Calculated properties

RbCrO2 [I-42d] by r²SCAN -> E<sub>f</sub> -1.91 eV atom⁻¹
TlTaB2O6 [Pmn21] by PET-MAD, harmonic (on a structure that the potential relaxed and DFT didn't) -> wavenumber of the lowest-lying q = 0 optical phonon computed with an ML potential (negative for an unstable mode) 22 cm⁻¹, highest zone-centre mode wavenumber from an ML force field neglecting LO/TO splitting 1427 cm⁻¹, lowest phonon frequency at cell-doubling wavevectors from a machine-learning potential (negative if imaginary) -38 cm⁻¹, frequency of the most unstable phonon mode with a machine-learned interatomic potential (negative, or 0 if all modes are stable) -38 cm⁻¹, upper limit of the phonon spectrum predicted by an ML potential 1442 cm⁻¹
AlHTe [Fdd2] by r²SCAN -> magnetic moment 0.00 μB per atom
Rb<sub>2</sub>CdPdF<sub>6</sub> [Fm-3m] by r²SCAN -> E<sub>f</sub> -2.41 eV atom⁻¹
SiP<sub>2</sub>O<sub>7</sub> [P6<sub>3</sub>/m] by r2SCAN+rVV10 -> E<sub>f</sub> -2.54 eV atom⁻¹
suredaite (PbSnS<sub>3</sub>) by r²SCAN -> cell volume per atom 24.4 Å^3/atom
Co<sub>2</sub>NiAl<sub>2</sub> [I4/mmm] by r²SCAN -> density 6.57 g/cm^3, energy relative to competing phases 61 meV atom⁻¹, cohesive energy 4.69 eV atom⁻¹, N(E<sub>F</sub>) 0.71 per eV per atom
Ag3Ta5S12 [Cm] by r²SCAN -> cell volume per atom 20.8 Å^3/atom
PuO<sub>2</sub>(OH)<sub>2</sub>·4H<sub>2</sub>O [P1] by r2SCAN+rVV10 -> cell volume per atom 9.7 Å^3/atom
Li<sub>2</sub>MgGeO<sub>4</sub> [Imma] by HSE06 -> calculated bandgap 5.36 eV; vs lab value: Li2MgGeO4 (orthorhombic Pmn2_1, Pmn21): band gap = 5.47 eV (powder, 300 K, diffuse reflectance spectroscopy)
Ra2SiO4 [P3m1] by HSE06 -> calculated bandgap 2.75 eV
Rb<sub>3</sub>VF<sub>5</sub> [P4/mmm], double counting: following, kelvin: 600 by PBEsol+DMFT at 600 K, paramagnetic -> DMFT spectral gap in the paramagnetic state 4.2 eV, maximum persistent local moment μ<sub>loc</sub> (one Cartesian component, paramagnetic DMFT) 3.0 Bohr magnetons, largest DMFT instantaneous local moment m<sub>inst</sub> along the spin quantisation axis 3.01 Bohr magnetons
half-Heusler MnPtSb by r²SCAN -> E<sub>f</sub> -0.61 eV atom⁻¹
CdGeO3 [I-42d] by r²SCAN -> density 4.88 g/cm^3, energy relative to competing phases 127 meV atom⁻¹, cohesive energy 4.21 eV atom⁻¹; vs lab value: CdGeO3 (diopside type, C2/c): density = 5.7 g/cm³ (direct density measurement)
Na<sub>5</sub>Mn<sub>6</sub>As<sub>6</sub> [Cmm2] by PBE -> E<sub>f</sub> -0.36 eV atom⁻¹
Ce<sub>3</sub>V<sub>2</sub>N<sub>6</sub> [I4/mmm] by r²SCAN -> calculated bandgap 0.00 eV
M-YbTaO<sub>4</sub> by r²SCAN -> cell volume per atom 11.9 Å^3/atom; vs lab value: volume = 11.89 Å³/atom (diffraction)
Ag<sub>2</sub>ReI<sub>2</sub>Cl<sub>4</sub> [P2<sub>1</sub>/c] by r2SCAN+rVV10 -> cell volume per atom 27.9 Å^3/atom
VIBr [Pna2<sub>1</sub>] by r²SCAN -> magnetic moment 1.00 μB per atom
NbRe [Pm-3m] by r²SCAN -> density 14.27 g/cm^3, cohesive energy 7.34 eV atom⁻¹, N(E<sub>F</sub>) 0.22 per eV per atom; vs lab value: Nb0.5Re0.5 (alloy, σ, P42/mnm): density = 14.4 g/cm³
CoO [Pm-3n], double counting: following, kelvin: 600 by PBEsol+DMFT at 600 K -> smaller of the magnetic-ion shares of the valence and conduction band edge states in DMFT, taken as 0 when no gap exists or a wide band sets it 0.0 %, average long-lived magnetic moment of the Co atoms from DMFT 2.9 Bohr magnetons
PtCuZn [I4mm] by r²SCAN -> cell volume per atom 13.3 Å^3/atom
TlInCl2 [R-3m] by r2SCAN+rVV10 -> density 5.08 g/cm^3, energy relative to competing phases 87 meV atom⁻¹, cohesive energy 2.95 eV atom⁻¹
Cs<sub>2</sub>K<sub>4</sub>SbP [P4/mmm] by r2SCAN+rVV10 -> cell volume per atom 35.8 Å^3/atom
AgCuF<sub>3</sub> [C2/c] by r²SCAN -> density 6.13 g/cm^3, energy relative to competing phases -22 meV atom⁻¹, cohesive energy 3.46 eV atom⁻¹
LaRhZn [Pnma] by r²SCAN -> electronic DOS at the Fermi energy normalised by its emptier-side mean 1.04, mean DOS on the emptier side of the Fermi level 0.47 per eV per atom
SmBiTe [P4/nmm] by r2SCAN+rVV10 -> cell volume per atom 30.4 Å^3/atom
Ba2Ru2O7 [C2] by r²SCAN -> calculated bandgap 1.24 eV
Li3InBr6 [C2/m] by optB86b-vdW -> magnetic moment 0.00 μB per atom
Li3AlSiO5 [Pna21] by HSE06 -> calculated bandgap 6.41 eV
Y3O4Br [Cmcm] by HSE06 -> calculated bandgap 5.82 eV
AuGaBr<sub>4</sub> [C222<sub>1</sub>] by r²SCAN -> calculated bandgap 2.95 eV